Simulation summary

* Mg2SrAs2 (space group P6_3/mmc, #194): HSE06 with spin-orbit coupling where it matters, at 300 K HSE06 hole DOS mass 1.88 m_0
* Pt7Zr (space group Fm-3m, #225): r2SCAN density 19.12 g/cm^3, formation energy with respect to competing phases 81 meV atom⁻¹, cohesive energy per atom 6.20 eV atom⁻¹, Fermi-level density of states 1.04 per eV per atom
* Ag2CdGeTe2Se2 (space group C2): HSE06 calculated band-gap energy 0.8 eV
* fluorite-type tin(IV) oxide (space group Fm-3m, #225): r2SCAN, harmonic r2SCAN-calculated lowest optical vibrational frequency at Γ (minus sign for imaginary modes) 316 cm^-1, frequency of the top phonon branch at Γ at the r2SCAN level, ignoring LO-TO splitting 544 cm^-1, lowest cell-doubling phonon frequency (r2SCAN, negative if imaginary) -302 cm^-1, softest unstable phonon frequency calculated with the r2SCAN functional (negative, or 0 if there is none) -302 cm^-1, ω_max (r2SCAN) 664 cm^-1 [experiment: SnO2 (rutile (cassiterite), P42/mnm): highest zone-centre phonon 773 cm⁻¹ (Raman)]
* Al2NiSc (space group Cmcm, #63), (010) facet: RPBE ΔE_C (RPBE) 1.34 eV
* Re10Zr3N20 (space group Pnnm, #58): r2SCAN K0 233 GPa
* Ti4Sc4N7 (space group R3m, #160): r2SCAN density 4.72 g/cm^3, formation energy with respect to competing phases 50 meV atom⁻¹, cohesive energy per atom 6.50 eV atom⁻¹, Fermi-level density of states 0.30 per eV per atom
* Ta2Te2O11 (space group C2/c, #15), neutral missing O atom: r2SCAN change in net magnetic moment per vacancy 0.00 μB
* FeMnTaScSi2 (space group Pmc2_1, #26): r2SCAN mean energy for a set of vacant lattice sites 2.30 eV
* Ga2La6Ge (space group P-62m, #189), (21-30) facet: r2SCAN surface energy σ 0.9 J/m^2
* LiNa7 (space group Fm-3m, #225): r2SCAN with the RPA's correction RPA-corrected average energy of a set of vacancies 0.57 eV
* GaHfTe (space group P4/nmm): r2SCAN formation enthalpy -0.6 eV atom⁻¹
* LiGe10MoTe8Se4 (space group P3m1, #156): r2SCAN+rVV10 formation enthalpy -0.2 eV atom⁻¹
* NbBiNa2O6 (space group R3, #146), Cu interstitial: r2SCAN binding energy (BE) of one additional Cu atom 0.14 eV, effective volume of one added copper atom 20.4 Å³, ΔM_tot of the cell on adding one Cu atom 1 μB
* TaZnAl2 (space group P4/mmm): r2SCAN cell volume per atom 16 Å^3/atom
* V4ZrO12 (space group R-3, #148): r2SCAN+U K0 33 GPa
* Be16Mg7N15 (space group C2/m, #12): SCAN formation enthalpy -1.2 eV atom⁻¹
* Cs3MgI5 (space group I4/mcm): r2SCAN+rVV10 K0 11 GPa
* Cu3Fe2IrO6 (space group C2/m): r2SCAN calculated band-gap energy 0.6 eV
* ThTeS (space group Pnma): r2SCAN cell volume per atom 27 Å^3/atom
* Pa3CeC4 (space group P4/mmm, #123), (110) facet: r2SCAN+rVV10 work function φ 2.2 eV
* TiHf5Li12N12 (space group P1, #1): r2SCANh total magnetic moment per atom 0.0 μ_B/atom
* CsGaSe2-mC64 (space group C2/c), (001) surface: r2SCAN+rVV10 E_vac − E_VBM 4.8 eV
* TiMoC2 (space group P63/mmc): r2SCAN G 222 GPa, modulus of elasticity 538 GPa